[GGA-PBE] Ni2Co2EuB4 in No. 81: calculated density = 7.51 g/cc, signed distance to the hull of all other phases (positive above) = 30 meV per atom, E_coh = 5.55 eV per atom, DOS at the Fermi level = 0.67 per eV per atom
[r²SCAN+rVV10] Au2AsS2 in No. 12: formation enthalpy = -0.09 eV per atom
[r²SCAN+rVV10] ZnCdLi2P2 in No. 156: V/N = 16.7 Å^3/atom
[r²SCAN] Fe2CdAg2S5 in No. 9: V/N = 21.8 Å^3/atom
[r²SCAN+D4] SbF3 in No. 217: theoretical band gap = 4.79 eV; vs experiment: SbF3 (Ama2): optical gap = 4.3 eV (UV-vis-NIR absorption edge)
[HSE06+D3] HgCuSeBr in No. 51: theoretical band gap = 1.99 eV
[GGA-PBE] CeNi6In3 in P6/mmm: largest atom-resolved magnetic moment = 0.30 μB, μ_0M_s = 0.02 T, modulus of the electron spin polarization P(E_F) = 26 %, energy of the lowest non-ferromagnetic order relative to the ferromagnetic state = 0.0 meV per magnetic atom
[r²SCAN] LaNaCs2P2 in No. 115: calculated density = 3.90 g/cc, signed distance to the hull of all other phases (positive above) = -23 meV per atom, E_coh = 3.06 eV per atom